Simulation summary

Q: What does PET-OMat-S (machine-learned potential) give for Ir3Ni5Ge2Si6 in Pm, no. 6?
A: The G_VRH is 68.48 GPa and the isotropic Young's modulus in the Voigt–Reuss–Hill (VRH) scheme is 180.8 GPa.

Task: estimate the PBE result for TaVN2 in Pmm2, no. 25.
Answer: G_VRH 236.2 GPa, isotropic Young's modulus in the Voigt–Reuss–Hill (VRH) scheme 568.8 GPa, polycrystalline Poisson's ratio ν (Hill average) 0.204, polycrystalline P-wave velocity 7.628 km s⁻¹, polycrystalline shear wave velocity 4.649 km s⁻¹ and Debye temperature from elastic wave velocities 712.6 K

Q: What does PET-OMat-S (machine-learned potential) give for HfVN2 in P-6m2?
A: The G_VRH is 123.5 GPa, the isotropic Young's modulus in the Voigt–Reuss–Hill (VRH) scheme is 321.8 GPa, the C11 is 462.6 GPa, the C12 is 144.7 GPa, the C13 is 174.6 GPa and the C33 is 539.2 GPa.

Q: What does SevenNet-0 (machine-learned potential) give for Ca2Hg3Sn in R-3m, no. 166?
A: The G_VRH is 8.11 GPa, the isotropic Young's modulus in the Voigt–Reuss–Hill (VRH) scheme is 22.71 GPa, the C11 is 62.72 GPa, the C12 is 38.67 GPa, the C13 is 32.65 GPa and the C33 is 34.94 GPa.

Task: estimate the PET-OMat-S (machine-learned potential) result for HfTaSi4 in F222, no. 22.
Answer: G_VRH 105.9 GPa and isotropic Young's modulus in the Voigt–Reuss–Hill (VRH) scheme 260.3 GPa

Task: estimate the PET-OMat-S+D3(BJ) (machine-learned potential) result for ordered HgS0.5Se0.5 in P3m1, no. 156.
Answer: G_VRH 14.73 GPa, isotropic Young's modulus in the Voigt–Reuss–Hill (VRH) scheme 40.34 GPa, C11 71.60 GPa, C12 44.41 GPa, C13 36.69 GPa and C33 83.44 GPa

Task: estimate the PBEsol result for SnSi5 in P3m1, no. 156.
Answer: G_VRH 46.14 GPa, isotropic Young's modulus in the Voigt–Reuss–Hill (VRH) scheme 115.9 GPa, C11 141.7 GPa, C12 50.98 GPa, C13 40.14 GPa and C33 166.1 GPa

Q: What does PET-OMat-S (machine-learned potential) give for 4H-Ag in P63/mmc?
A: The G_VRH is 25.60 GPa, the isotropic Young's modulus in the Voigt–Reuss–Hill (VRH) scheme is 70.00 GPa, the C11 is 123.3 GPa, the C12 is 75.32 GPa, the C13 is 64.89 GPa and the C33 is 135.0 GPa.
In experiments on Ag (Fm-3m), the shear modulus is 30.3 GPa (293 K, isotropic aggregate) and the Young's modulus is 75 GPa (annealed).

Task: estimate the rVV10 result for WZr3Te8 in P-6m2, no. 187 (remark: doubtful: differences from other cells or methods may come from unequal k-meshes, smearings or other settings).
Answer: G_VRH 14.38 GPa, isotropic Young's modulus in the Voigt–Reuss–Hill (VRH) scheme 37.86 GPa, C11 81.11 GPa, C12 31.59 GPa, C13 13.70 GPa and C33 46.71 GPa

Task: estimate the MACE-MPA-0 (machine-learned potential) result for Ta4RuAl11 in C222, no. 21.
Answer: G_VRH 88.49 GPa and isotropic Young's modulus in the Voigt–Reuss–Hill (VRH) scheme 226.9 GPa

Q: What does EAM (force field) give for Fe2Co2Ni3 in I4mm?
A: The G_VRH is 61.32 GPa, the isotropic Young's modulus in the Voigt–Reuss–Hill (VRH) scheme is 162.9 GPa, the C11 is 277.4 GPa, the C12 is 57.37 GPa, the C13 is 140.4 GPa and the C33 is 191.2 GPa.

Task: estimate the CHGNet 0.3.0 (machine-learned potential) result for CaPd5 in P6/mmm, no. 191 (using the CaCu5 cell parameters).
Answer: G_VRH 88.08 GPa, isotropic Young's modulus in the Voigt–Reuss–Hill (VRH) scheme 241.4 GPa, C11 355.3 GPa, C12 231.9 GPa, C13 286.0 GPa and C33 634.4 GPa

Task: estimate the PET-OMAD-S (machine-learned potential) result for InGa2AlSb4 in Pm, no. 6.
Answer: G_VRH 25.48 GPa, isotropic Young's modulus in the Voigt–Reuss–Hill (VRH) scheme 64.98 GPa, polycrystalline Poisson's ratio ν (Hill average) 0.275, Vickers hardness predicted by an empirical model 3.847 GPa, polycrystalline P-wave velocity 3.940 km s⁻¹ and polycrystalline shear wave velocity 2.194 km s⁻¹

Task: estimate the PET-OMAD-S (machine-learned potential) result for zinc-blende gallium nitride in F-43m, no. 216.
Answer: G_VRH 100.1 GPa, isotropic Young's modulus in the Voigt–Reuss–Hill (VRH) scheme 253.3 GPa, C11 260.9 GPa, C12 138.9 GPa, C44 139.5 GPa and polycrystalline Poisson's ratio ν (Hill average) 0.265
Experiment gives GaN (F-43m) a C11 of 285 GPa (4.7 K, picosecond acoustics). Experiment gives GaN (F-43m) a Young's modulus of 293 GPa (film, Berkovich nanoindentation), a C12 of 149 GPa (film, 515 nm, 295 K, surface Brillouin scattering) and a C44 of 157.7 GPa (film, 515 nm, 295 K, surface Brillouin scattering). Experiment gives GaN (P63mc) a shear modulus of 123 GPa (isotropic average of measured elastic constants) and a Poisson's ratio of 0.183 (298 K).

Task: estimate the MACE-MPA-0+D3(BJ) (machine-learned potential) result for Pb3Si3N8 in P-6.
Answer: G_VRH 31.96 GPa, isotropic Young's modulus in the Voigt–Reuss–Hill (VRH) scheme 84.35 GPa, C11 113.7 GPa, C12 69.72 GPa, C13 33.63 GPa and C33 206.4 GPa

Task: estimate the PET-OMat-S (machine-learned potential) result for ordered RuSn0.75Si0.25 in R3, no. 146.
Answer: G_VRH 55.92 GPa, isotropic Young's modulus in the Voigt–Reuss–Hill (VRH) scheme 149.2 GPa, C11 233.9 GPa, C12 120.9 GPa, C13 96.22 GPa and C33 256.2 GPa